Cu4Pr3Si4 (011) surface [#71] by DFT (r2SCAN) -> work function φ 3.4 eV
VAl6Lu17O36 [#1] by DFT (r2SCAN) (remark: the magnetic order is undecided) -> maximum magnetic moment on an individual atom 1.55 μB, J_s 0.03 T, energy advantage of parallel spin alignment over the best alternative arrangement 0.0 meV per magnetic atom
MgKP [#129] by DFT (r2SCAN) -> lowest antisite pair formation energy 3.85 eV
V2BiYO8 [#119] by hybrid DFT (HSE06) -> calculated lowest direct bandgap 4.51 eV, crystal density 5.31 g/cm3, decomposition energy ΔE_d (compound minus competing phases) 5 meV atom⁻¹; vs observed: Bi0.5Y0.5VO4 (alloy, I41/amd): band gap = 2.7 eV (diffuse reflectance onset)
α-Sb2Te3 by optB86b-vdW -> net magnetization 0.0 μ_B/atom
MgGe2B2O8 [P-1], (100) surface by r2SCAN+rVV10 -> VBM depth below vacuum 8.0 eV
Bi3GeS6 [#36] by r2SCAN+rVV10 -> ΔH_f -0.3 eV atom⁻¹
Ir7Cr3 [#12] by DFT (r2SCAN) -> compression modulus 292 GPa
Ba2PI [R-3m] by hybrid DFT (HSE06) -> calculated lowest direct bandgap 1.98 eV
MoNaN2 [#61] by DFT (r2SCAN) (remark: the magnetic order is undecided) -> maximum magnetic moment on an individual atom 0.30 μB, J_s 0.00 T, absolute spin polarisation at the Fermi level 0.00 %, energy advantage of parallel spin alignment over the best alternative arrangement -2 meV per magnetic atom
BaY2PtO5 [P4/mbm] by DFT (r2SCAN) -> ΔH_f -3.0 eV atom⁻¹
Al24Ga7BiN32 (010) surface [#8] by DFT (r2SCAN) -> surface energy per unit area 2.1 J/m2